r²SCAN run on KNb5O8 [C2/m, No. 12] finished: E_form = -2.5 eV/atom
r²SCAN run on CoGa3 [P42/mnm, No. 136] finished: Wulff shape elongation = 1, flatness of the Wulff polyhedron = 1.05, weighted surface energy γ̄ (Wulff shape) = 1.12 J m-2, nanoparticle formation energy (size 5 nm) = -0.050 eV/atom, sphericity of the Wulff shape = 0.93
r²SCAN run on RhIrPt [Pmmn] finished: E_form = 0.0 eV/atom
HSE06+D3 run on AgAlSi2As4 [I-4, No. 82] finished: computed lowest direct bandgap = 1.64 eV, computed band gap including spin-orbit coupling = 1.53 eV, D_calc = 4.76 g/cm³, formation energy with respect to competing phases = 52 meV per atom
r²SCAN+U run on Y2Cu3O6 [C2/m, No. 12] finished: largest local moment = 0.61 Bohr magnetons, saturation magnetisation μ_0M_s = 0.00 T, E(lowest non-FM order) − E(FM) = -120 meV per magnetic atom
RPBE run on Nb6AgBi [Cmcm, No. 63], (010)-oriented surface (remark: on (010), O next to Ag and Bi, H to Ag and Nb) finished: RPBE dissociative adsorption energy of H2O (adjacent fragments) = 1.53 eV
r²SCAN run on SrLaZnTaO6 [P21] finished: modulus of rigidity = 65 GPa, modulus of elasticity = 170 GPa
r²SCAN+U run on Ag2CoGeO4 [Pc] finished: relative mass loss Δm/m0 for the first O2 release step = 2.6 %
r²SCAN+rVV10 run on BaSrPdTiO6 [F-43m] finished: bulk elastic modulus = 181 GPa
r²SCAN+rVV10, against HSE06's band edges run on ordered ReSe1.5S0.5 [P-1, No. 2], interstitial H (H_i) finished: acceptor energy level EA measured from the top of the valence band = 1.65 eV
HSEsol run on K5CuO2Se [P4/mmm, No. 123] finished: E_form = -1.2 eV/atom
r²SCAN run on Ba3Th3Ni2Zn4Si6 [C2/m] finished: mean energy for a set of vacant lattice sites = 1.91 eV
r²SCAN run on Zn20Ge2Si18AsN39 [P1, No. 1], neutral Zn vacancy (V_Zn), Zn-rich regime finished: formation enthalpy = -1.1 eV
HSE06 run on BaSr2O3 [P-3m1, No. 164] finished: computed E_gap = 4.2 eV
r²SCAN+rVV10 run on ordered Sn0.125Ge0.5Si0.375 [P-43m, No. 215] finished: E_form = 0.1 eV/atom
r²SCAN run on fct iron platinum, (100)-oriented surface finished: surface formation energy = 2.3 J m-2
r²SCAN+U run on copper oxyselenite (Cu2O(SeO3)) [P213, No. 198] finished: bulk elastic modulus = 69 GPa; vs observed: bulk modulus = 74.8 GPa (cubic, quoted from earlier high-pressure experiment)
r²SCAN run on tantalum hemicarbide (Ta2C) [Cmce, No. 64] finished: average volume per atom = 14 Å3/atom; vs observed: Ta2C (P-3m1): volume = 13.77 Å³/atom (293 K, diffraction)
r²SCAN run on NiHf6Te8 [R-3], (10-11) surface, no spin finished: surface formation energy = 0.3 J m-2
r²SCAN run on NiP [Pbca], (001) surface, no spin finished: surface formation energy = 0.9 J m-2
r²SCAN run on Ba6Ti5OS15 [C2221, No. 20] finished: net spin moment = 0.0 μ_B/atom
r²SCAN+rVV10 run on BaSrZrWO4N2 [Cc, No. 9] finished: D_calc = 6.82 g/cm³, formation energy with respect to competing phases = 110 meV per atom, energy of cohesion = 6.51 eV/atom
r²SCAN run on Sr14Ni7O27 [Immm, No. 71] finished: average volume per atom = 13 Å3/atom
r²SCAN run on LaPt4Ga [Cmmm, No. 65] finished: E_form = -1.0 eV/atom
HSE06 run on Cu4Ga3AlTe8 [P-4m2] finished: computed band gap including spin-orbit coupling = 0.47 eV; vs observed: CuAl0.25Ga0.75Te2 (alloy, I-42d): band gap = 1.34 eV (nanostructure)
r²SCAN+rVV10 run on 2H-niobium disulfide finished: Wulff shape elongation = 1, flatness of the Wulff polyhedron = 4.29, fractional area of the dominant set of symmetry-equivalent faces on the Wulff polyhedron = 68 %, weighted surface energy γ̄ (Wulff shape) = 0.42 J m-2, nanoparticle formation energy (size 5 nm) = -1.133 eV/atom, sphericity of the Wulff shape = 0.66
r²SCAN run on SrAcAlTiO6 [F-43m, No. 216], (211)-oriented surface finished: surface formation energy = 1.5 J m-2
r²SCAN run on HfZr2WC4 [R-3m] finished: average volume per atom = 12 Å3/atom
r²SCAN run on Pt6SnBi [Cmcm, No. 63] finished: E_form = -0.2 eV/atom
r²SCAN+rVV10 run on SnGeAs [R-3m] finished: net spin moment = 0.0 μ_B/atom
LDA run on Sc6Nb3C8 [P-31m, No. 162] finished: bulk elastic modulus = 193 GPa
HSE06 run on thulium oxyorthosilicate (Tm2SiO5) [P-1, No. 2] (remark: 4f levels left out) finished: computed E_gap = 6.4 eV